When As2ZrO5 in Cmc21 is calculated with DFT (PBEsol), the static dielectric constant ε0 is 11.4.

We ran DFT (PBEsol) on Si2CN4 in Aea2, no. 41 (under biaxial strain of -0.5% in the (001) plane) and found that its static dielectric constant ε0 is 6.7.

When AlIn3P4 in P-43m, no. 215 (-3% strain applied along the [111] axis) is calculated with DFT (r2SCAN), the static dielectric constant ε0 is 11.6.

We ran DFT (r2SCAN) on Rb4OBrI in I4mm, no. 107 (keeping the K4OBrI lattice) (remark: doubtful) and found that its static dielectric constant ε0 is 6.5.

We ran DFT (PBEsol) on PbTa2O6 in C2/m, no. 12 and found that its static dielectric constant ε0 is 25.8. In experiments on PbTa2O6 (orthorhombic), the static permittivity is 300 (ceramic, 298 K, small-signal, approximate).

We ran DFT (PBEsol) on LaYO3 in P-6m2, no. 187 and found that its static dielectric constant ε0 is 14.6. In the lab, LaYO3 (Pnma) shows a static permittivity of 29 (film, La2O3 and Y2O3 combined 1:1).

We ran DFT (r2SCAN) on Na2Be2SbAs in P-3m1, no. 164 (2/2 superlattice) and found that its static dielectric constant ε0 is 12.1.

We ran r2SCAN+D4 on Sr2OI2 in Ibam, no. 72 (under biaxial strain of +2% in the (100) plane) and found that its static dielectric constant ε0 is 10.0.

When Be2C3 in Pnnm (+3.6% uniaxial strain along [010]) is calculated with DFT (PBEsol), the static dielectric constant ε0 is 13.9.

We ran DFT (r2SCAN) on YSc5WO12 in P1, no. 1 (under biaxial strain of -1% in the (001) plane) and found that its static dielectric constant ε0 is 27.1.

We ran DFT (PBEsol) on orthorhombic MgSiN2 in Pna21 and found that its static dielectric constant ε0 is 8.8. When it is measured, the static permittivity is 9.5 (powder).

When FrAuSe in Cmcm (on the lattice of FrAuS) is calculated with DFT (r2SCAN), the static dielectric constant ε0 is 7.0.

When CsSrH2F in P4/mmm, no. 123 (external pressure of 1 GPa) is calculated with r2SCAN+D3(BJ)-ATM, the static dielectric constant ε0 is 12.8.

When Rb2CdF2Br2 in I4/mmm, no. 139 is calculated with DFT (r2SCAN), the static dielectric constant ε0 is 6.4.

We ran DFT (PBEsol) on K2NaLiSe2 in P-4m2, no. 115 and found that its static dielectric constant ε0 is 9.7.

We ran DFT (r2SCAN) on MgZn4Te5 in I-4m2, no. 119 and found that its static dielectric constant ε0 is 9.9.

When NaLuSb2O6 in R3, no. 146 (keeping the NaLuBi2O6 lattice) is calculated with DFT (PBEsol), the static dielectric constant ε0 is 20.7.

We ran DFT (PBEsol) on CdZn7Se2Te6 in Pmm2, no. 25 (under biaxial strain of +0.8% in the (010) plane) (remark: doubtful) and found that its static dielectric constant ε0 is 11.8.

We ran GAM on CuAlS2 in P63/mmc, no. 194 (+2.4% [11-20] uniaxial strain, lateral dimensions fixed) and found that its static dielectric constant ε0 is 11.4. In experiments on unstrained CuAlS2 (I-42d), the static permittivity is 7.

We ran DFT (PBEsol) on In2Al5As7 in R3m, no. 160 (remark: doubtful) and found that its static dielectric constant ε0 is 13.0.

When scheelite HfGeO4 (-1.2% strain applied along the [100] axis) is calculated with DFT (r2SCAN), the static dielectric constant ε0 is 16.1.

We ran DFT (PBEsol) on SrB2Se4 in Cccm, no. 66 and found that its static dielectric constant ε0 is 9.1.

We ran DFT (r2SCAN) on LiTiRhPb in F-43m, no. 216 (+0.5% strain applied along the [001] axis) and found that its static dielectric constant ε0 is 35.1.

We ran DFT (PBEsol) on half-Heusler TaIrGe and found that its static dielectric constant ε0 is 25.8.

We ran DFT (PBEsol) on SrPdO3 in P6322, no. 182 and found that its static dielectric constant ε0 is 11.0.

We ran r2SCAN+D4 on Bi2SO6 in Ccce, no. 68 and found that its static dielectric constant ε0 is 58.1.

When LaLuO3 in Pnma, no. 62 (-2% strain applied along the [100] axis) is calculated with DFT (PBEsol), the static dielectric constant ε0 is 36.3. Measurements on unstrained LaLuO3 (perovskite, Pnma) find a static permittivity of 22 (single crystal).

When Li2MgHgF6 in R3, no. 146 (+2% strain applied along the [0001] axis) is calculated with DFT (r2SCAN), the static dielectric constant ε0 is 8.9.

We ran DFT (PBEsol) on SrZnOTe in P63mc, no. 186 (+1.5% (10-10) biaxial strain, out-of-plane dimension fixed) and found that its static dielectric constant ε0 is 12.3.

We ran DFT (r2SCAN) on Mg2ZrO4 in Pbam, no. 55 and found that its static dielectric constant ε0 is 17.4.

We ran DFT (PBEsol) on NaYO2 in P63/mmc, no. 194 (-2% strain applied along the [11-20] axis) and found that its static dielectric constant ε0 is 14.5.

When Ra3Sr2CaSe3Te3 in Cm, no. 8 is calculated with DFT (r2SCAN), the static dielectric constant ε0 is 11.9.